At the r2SCAN+U+rVV10 level, Cl6 Nb1 Ti2 (#162) shows a volume of 22.6 Å³ per atom. According to DFT-r2SCAN, CrIr (P63/mmc) has a volume of 13.8 Å³ per atom. At the DFT-r2SCAN level, Al2 Eu1 H8 (#2) shows a volume of 9.6 Å³ per atom. According to DFT-PBE, Li1 Tl1 (#221) has a volume of 21.3 Å³ per atom. Measurements on it find a volume of 20.07 Å³/atom (diffraction). At the DFT-r2SCAN level, Ba1 Bi1 Pt1 Sn2 (#107) shows a volume of 28.6 Å³ per atom. At the DFT-r2SCAN level, Gd2 Ni2 Sn1 (#71) shows a volume of 20.3 Å³ per atom. At the DFT-PBE level, Cr2MoO6 (P42/mnm) shows a volume of 10.4 Å³ per atom. At the r2SCAN+U level, Na2Ac2V3O10 (I4mm) shows a volume of 12.2 Å³ per atom. According to DFT-r2SCAN, Sr2MnMoO6 (R-3) has a volume of 12.7 Å³ per atom. As measured, Sr2MnMoO6 (P21/c) has a volume of 12.81 Å³/atom (diffraction). According to DFT-r2SCAN, NaBrF2 (C2/m) has a volume of 17.2 Å³ per atom. At the DFT-r2SCAN level, Cd1 Ge1 Na2 (#194) shows a volume of 25.5 Å³ per atom. At the DFT-r2SCAN level, Cu3 Li5 S4 (#215) shows a volume of 14.4 Å³ per atom. According to DFT-r2SCAN, Sr2CuTeO6 (I4/m) has a volume of 12.6 Å³ per atom. In the lab, Sr2CuTeO6 (I4/m) shows a volume of 12.49 Å³/atom (diffraction). At the DFT-r2SCAN level, C2 Ti1 V2 (#166) shows a volume of 10.6 Å³ per atom. According to DFT-r2SCAN, CaCuSi (Imm2) has a volume of 18.2 Å³ per atom. According to PBE+U, Cr3 O5 (#15) has a volume of 10.2 Å³ per atom. At the DFT-r2SCAN level, RbYbPt8 (P6/mmm) shows a volume of 22.5 Å³ per atom. According to DFT-PBE, Ag2 La3 Mg3 Zn1 (#189) has a volume of 26.2 Å³ per atom. At the DFT-r2SCAN level, Cs2PbSnI6 (Fm-3m) shows a volume of 49.6 Å³ per atom. At the DFT-r2SCAN level, Mg1 O4 S1 (#14) shows a volume of 11.7 Å³ per atom. Experimentally, Mg1 O4 S1 (Pnma) has a volume of 11.30 Å³/atom (4 K, diffraction). At the DFT-r2SCAN level, B1 Ni4 P1 (#123) shows a volume of 10.5 Å³ per atom. At the r2SCAN+rVV10 level, Ca2ThI6 (P3m1) shows a volume of 38.6 Å³ per atom. According to DFT-HSE06, CsPb2LaF8 (P-3m1) has a volume of 19.9 Å³ per atom. At the DFT-PBE level, B2 Lu1 Ni1 (#62) shows a volume of 11.2 Å³ per atom.